RhRuTaZn(100) [F-43m, cubic] (terminated by half a plane of TaZn over RuRh) was studied in r2SCAN, where its vacuum work function equals 3.92 eV.

Within r2SCAN, CrRh2Sn(101) [I4/mmm, tetragonal] (terminated by Cr over Rh) is found to have a vacuum work function of 3.72 eV.

Within r2SCAN, body-centered cubic Zr(110) (terminated by Zr over Zr) is found to have a vacuum work function of 4.23 eV. Experiment gives Zr (β (bcc), Im-3m) a work function of 4 eV (polycrystal).

The (10-11) surface of NiCu3 [R-3m] (ending in half a plane of Cu over Cu and Ni) was studied in r2SCAN, where its vacuum work function equals 4.66 eV.

Within r2SCAN, C14 Laves phase BaMg2(10-11) (terminated by half a plane of Mg over Mg and Ba) is found to have a vacuum work function of 2.48 eV.

Within r2SCAN, C2SiV5(001) [I4/mcm, tetragonal] (terminated by half a plane of Si over 2 V) is found to have a vacuum work function of 4.76 eV.

Al4Sr(112) [I4/mmm, tetragonal] (terminated by Al over SrAl2) was studied in r2SCAN, where its vacuum work function equals 3.80 eV. Measurements on Al4Sr (body-centred tetragonal, I4/mmm) find a work function of 3.05 eV (film, (001) face, UPS secondary electron cutoff).

Al2CGa(10-10) [P63/mmc, hexagonal] (terminated by Ga (out of GaAl2) over 2 Al (out of GaAl2) and 2 C) was studied in r2SCAN, where its vacuum work function equals 3.85 eV.

Within r2SCAN, AuHf(100) [P4/nmm, tetragonal] (terminated by half a plane of AuHf over AuHf) is found to have a vacuum work function of 3.62 eV.

Within r2SCAN, AuNbPd6(001) [P4/mmm, tetragonal] (terminated by PdAu over 2 Pd) is found to have a vacuum work function of 5.31 eV.

Al8Ge(100) [I4/mmm, tetragonal] (terminated by Al2Ge over 3 Al) was studied in r2SCAN, where its vacuum work function equals 4.19 eV.

Within r2SCAN, the (101) surface of ZrNbO4 [I41md] (ending in O over NbO2, O and Nb) is found to have a vacuum work function of 4.31 eV.